First-principles data

| formula | space group | theory | remark | formation energy per atom [eV atom⁻¹] | experimental value |
|---|---|---|---|---|---|
| CsCl-type HfRu | - | BEEF-vdW | - | -0.8 | formation enthalpy -183.6 kJ/mol, or -0.9514 eV/atom (calorimetry) |
| monoclinic NaH3Se2O6 (sodium trihydrogen selenite) | P2_1/c | optB86b-vdW | - | -1.1 | formation enthalpy -1316.6 kJ/mol, or -1.1372 eV/atom (single crystal, 298.15 K, solution/reaction calorimetry) |
| α-iron tetraphosphide | - | PBE | - | -0.4 | - |
| monoclinic Ba2V2Te2O11 | P2_1/m | LDA | - | -2.4 | - |
| cubic scandium oxide | Ia-3 | LDA | - | -3.9 | formation enthalpy -1906 kJ/mol (C-type) |
| orthorhombic CsErZnSe3 | Cmcm | PBEsol | - | -1.4 | - |
| alpha-GeSe | Pnma | SCAN | - | -0.2 | formation enthalpy -50.3 kJ/mol, or -0.26066 eV/atom (298.15 K) |
| 6H-Ba3ZnSb2O9 | - | RPBE | - | -1.9 | - |
| MoSi2-type OsAl2 | - | HSE06 | - | -0.7 | - |
| hexagonal Fe2BP3O12 | P6_3/m | r2SCAN+rVV10 | - | -2.3 | - |
| α-beryllium oxide | - | r2SCANh | - | -3.0 | formation enthalpy -599 kJ/mol (298 K) |
| Cu2ZnSnSe4 | I-42m | revPBE+D3 | - | -0.3 | Cu2ZnSnSe4 (I-4): formation enthalpy -392 kJ/mol (calorimetry of direct synthesis from the elements) |
| Ni3B | Pnma | r²SCAN | - | -0.2 | formation enthalpy -88.9 kJ/mol (orthorhombic, 298 K) |
| cubic NaBa4Sb3O12 | Im-3m | revPBE | - | -1.9 | - |
| orthorhombic palladium disulfide | Pbca | B3LYP | it relaxed far from the starting structure | -0.4 | formation enthalpy -81.2 kJ/mol (298 K) |
| M'-type yttrium tantalate | - | r²SCAN | - | -3.6 | formation enthalpy -3.571 eV/atom (M' monoclinic, powder, 298 K, oxide melt solution calorimetry with literature oxide enthalpies) |
| geikielite (magnesium titanate) | R-3 | revTPSS | - | -3.0 | formation enthalpy -1573 kJ/mol (geikielite, rhombohedral, 298 K) |
| La3CuGeSe7 | P63 | HSE06+D3 | - | -1.7 | - |
| orthorhombic MoBr3 (molybdenum tribromide) | Pmmn | BEEF-vdW | - | -0.6 | MoBr3 (phase not stated): formation enthalpy -284 kJ/mol (298 K) |
| hemimorphite (Zn4Si2O7(OH)2·H2O) | - | HSEsol | - | -1.9 | formation enthalpy -3865 kJ/mol for Zn4Si2H4O10 (298.15 K, melt solution calorimetry) |
| mullite-type BiMn2O5 | - | r2SCANh | - | -1.8 | - |
| orthorhombic Ba2YInSe5 | Cmc2_1 | vdW-DF2 | - | -1.7 | - |
| CrS | C2/c | HSEsol | - | -1.0 | formation enthalpy -155.65 kJ/mol (monoclinic, 298 K) |
| Ba5In4Te4S7 | Imm2 | LAK | - | -1.6 | - |
| eulytine (bismuth orthosilicate) | - | r2SCAN+D3 | - | -2.2 | - |
| sillenite-type bismuth silicon oxide | - | BEEF-vdW | - | -1.4 | - |
| orthorhombic Cr2SiO4 (chromium(II) orthosilicate) | Fddd | r²SCAN | - | -2.4 | - |
| ottemannite tin sesquisulfide | Pnma | MACE-MPA-0 (a learned potential that was trained on PBE), at its own relaxed structure and not DFT's | - | -0.4 | formation enthalpy -63 kcal/mol (298 K) |
| cubic AgSbO3 (silver antimonate) | Fd-3m | r²SCAN | - | -1.1 | - |
| CsCl-type ScPd | - | rVV10 | - | -0.9 | formation enthalpy -179 kJ/mol |
| orthorhombic lanthanum rhodate | - | BEEF-vdW | - | -2.2 | - |
| ThCr2Si2-type LaPd2As2 | - | RPBE | - | -0.9 | - |